Simulation summary

Q: What does r2SCAN meta-GGA give for a (010)-oriented monoclinic AlGaInP₃ surface (Cc) (film thickness 11.9 Å)?
A: The conduction band minimum below the vacuum level is 3.9 eV.

Q: What does rev-vdW-DF2 give for a thin film exposing the (110) face of NbTaVW (with a thickness of about 11 Å)?
A: The density of states within about 0.2 eV of the Fermi energy is 1.186 states/eV per atom.

Q: What does HSE06 hybrid DFT give for a Sb atom occupying a Ge lattice site (site 2 of 2) in rhombohedral Bi₂Ge₂Te₅ (R3m) (sublattice concentration 1/8)?
A: The calculated max. energy gap near E_F is 0.339 eV and the calculated HOMO-LUMO energy gap ΔE_HL is 0.000 eV.

Q: What does r²SCAN+SOC give for a Zn atom occupying an Al lattice site (12-fold site) in tetragonal Al₅RhZr (P4/mmm) (with 2.5% zinc)?
A: The density of states within about 0.4 eV of the Fermi energy is 0.280 states/eV per atom.

Q: What does r2SCAN meta-GGA give for monoclinic Ni₆SnSr₂ (C2/m)?
A: The ΔH_f is 0.0 eV atom⁻¹.

Q: What does r2SCAN meta-GGA give for a neutral Mo vacancy in a sheet of CoMoO₆Te (36-site supercell) (remark: not the ground state; doubtful)?
A: The ionisation energy is 6.1 eV.

Q: What does r2SCAN meta-GGA give for orthorhombic ordered SrBa₁.₅Ca₀.₅NSb (Fmmm)?
A: The shear modulus (VRH average) is 35.08 GPa, the Young's modulus (Voigt–Reuss–Hill average) is 84.01 GPa, the enthalpy of mixing ΔH_mix from the P4/mmm end members SrCa₂NSb and SrBa₂NSb is 20.01 meV atom⁻¹, the ν_H is 0.198, the aggregate compressional wave velocity V_P is 4.316 km s⁻¹ and the aggregate shear-wave velocity V_S is 2.650 km s⁻¹.

Q: What does DFT-LDA give for a Sc atom occupying a Hf lattice site in orthorhombic HfSiW (Pnma) (sublattice concentration 1/8) (remark: doubtful: it includes the strain energy of another functional's geometry)?
A: The ΔE_sub is 0.0 eV.

Q: What does DFT (PBEsol) give for a Mn atom occupying a Ni lattice site in tetragonal NiPt₂Zn (P4/mmm) (sublattice concentration 1/8) (remark: doubtful)?
A: The density of states within about 0.4 eV of the Fermi energy is 0.845 states/eV per atom, the spin polarization near the Fermi level is 17.64 %, the total magnetization of the cell is 0.440 Bohr magnetons and the highest spin moment of any atom is 3.520 Bohr magnetons.

Task: estimate the r²SCAN+D3(BJ) result for Se substituting for Te (site 4 of 4) in TaV3Te8 (P-6m2) (1 in 24).
Answer: lattice parameter a 3.645 angstrom, unit cell dimension c 26.91 angstrom, average nearest-neighbor distance at the 3-coordinate dopant site 2.514 angstrom and volume change per atom -0.702 %

Q: What does r2SCAN meta-GGA give for a neutral Pt vacancy (site 3 of 5) in tetragonal HfMn₃Pt₁₂ (P4/mmm) (32 atoms per supercell, pure elements as reference)?
A: The defect formation enthalpy ΔH_f is 2.0 eV.

Task: estimate the DFT-LDA result for a sheet of TiSe2 (P63/mmc) (3 layers) (remark: doubtful).
Answer: workfunction 5.6 eV

Q: What does MACE-MPA-0 (machine-learned potential) give for trigonal Ga₄In₂PSb₅ (P3m1)?
A: The ΔH_f is -0.1 eV atom⁻¹.

Task: estimate the revTPSS result for a neutral K vacancy (site 1 of 2) in rhombohedral K₄N₆O₁₂Ru (R3̄) (46-site supercell) (remark: doubtful).
Answer: total magnetization of the cell 0.314 Bohr magnetons and highest spin moment of any atom 0.288 Bohr magnetons

Q: What does DFT (PBEsol) give for hexagonal BaPtZn (P6₃/mmc)?
A: The density of states within about 0.4 eV of the Fermi energy is 0.437 states/eV per atom.

Q: What does vdW-DF2 give for a Re atom occupying a Mn lattice site in G-phase Al₁₂Mn (sublattice concentration 1/4)?
A: The ΔE_sub is -0.5 eV.

Task: estimate the HSE06 hybrid DFT result for YbSb2O4Br (P4/mmm) (remark: 4f levels left out).
Answer: calculated band gap 0.0 eV

Task: estimate the LC-ωPBE result for a Mg atom occupying a Zn lattice site in chalcopyrite-type GeP₂Zn (sublattice concentration 1/8).
Answer: calculated max. energy gap near E_F 6.291 eV and calculated HOMO-LUMO energy gap ΔE_HL 6.291 eV
In the lab, undoped GeP2Zn (I-42d) shows a band gap of 2.0 eV (single crystal, absorption edge and electroreflectance).

Q: What does PET-OMAD-S (machine-learned potential) give for a neutral Cd vacancy in monoclinic CdPbSn₂Te₄ (P2/m) (32 atoms per supercell, pure elements as reference)?
A: The defect formation enthalpy ΔH_f is 0.8 eV.

Task: estimate the r2SCAN meta-GGA result for monoclinic ordered Zr₀.₅Ti₀.₅FeH (C2/m).
Answer: ν_H 0.311, aggregate compressional wave velocity V_P 6.426 km s⁻¹, aggregate shear-wave velocity V_S 3.363 km s⁻¹ and θ_D^el 515.6 K

Task: estimate the DFT (PBEsol) result for tetragonal Ag₂AlPd₂ (I4/mmm).
Answer: ΔH_f -0.5 eV atom⁻¹

Task: estimate the HSE06 hybrid DFT result for hexagonal Cu₂In₃Ti₃ (P6̄2m).
Answer: volume per atom 17 Å³ per atom

Task: estimate the MACE-MPA-0 (machine-learned potential) result for a Ni atom occupying an Au lattice site in trigonal Au₂Zn₃ (P3̄m1) (sublattice concentration 1/18).
Answer: ΔE_sub 0.2 eV

Q: What does DFT (PBEsol) give for a B atom occupying a N lattice site in anti-NiAs-type NNb (sublattice concentration 1/18)?
A: The density of states within about 0.4 eV of the Fermi energy is 0.265 states/eV per atom.

Q: What does r2SCAN meta-GGA give for a S atom occupying an O lattice site (site 2 of 3) in orthorhombic ordered Hf₀.₂₅Ti₀.₇₅O₂ (Immm) (sublattice concentration 1/32) (remark: doubtful)?
A: The ΔE_sub is 4.6 eV.

Task: estimate the r2SCAN meta-GGA result for tetragonal Al₂Au₂Y (I4/mmm).
Answer: density of states within about 0.4 eV of the Fermi energy 0.457 states/eV per atom

Q: What does r²SCAN+SOC give for a (001)-oriented tetragonal CaLa₄N₄ surface (I4/m) (film thickness 10.5 Å)?
A: The workfunction is 2.2 eV.

Task: estimate the HISS result for kesterite-type Cu₂GeTe₄Zn.
Answer: calculated HOMO-LUMO energy gap ΔE_HL 0.778 eV

Q: What does PBEsol+DMFT give for a (100)-oriented tetragonal Co₂Ga₂Sr surface (I4/mmm) (film thickness 4.1 Å)?
A: The largest lasting magnetic moment of any d shell in the paramagnetic regime is 0.771 Bohr magnetons, the maximum equal-time d-shell moment is 1.516 Bohr magnetons and the effective mass enhancement is 2.294.

Task: estimate the DFT-LDA result for a neutral Ni vacancy (16-fold site) in cubic Ni₅Ta (F4̄3m) (24-site supercell).
Answer: density of states within about 0.4 eV of the Fermi energy 0.891 states/eV per atom

Task: estimate the DFT-LDA result for a neutral Ni vacancy in LaScNi4 (F-43m) (24-atom cell, from the pure elements) (remark: doubtful: it includes the strain energy of another functional's geometry).
Answer: defect formation enthalpy ΔH_f 1.7 eV

Task: estimate the r2SCAN meta-GGA result for a Se atom occupying a Te lattice site (site 2 of 2) in orthorhombic ordered Cd₀.₅Zn₀.₅S₀.₂₅Te₀.₇₅ (Amm2) (sublattice concentration 1/12).
Answer: lattice parameter a 4.351 angstrom, unit cell dimension b 8.591 angstrom, unit cell dimension c 12.35 angstrom, average nearest-neighbor distance at the 4-coordinate dopant site 2.577 angstrom and volume change per atom -1.434 %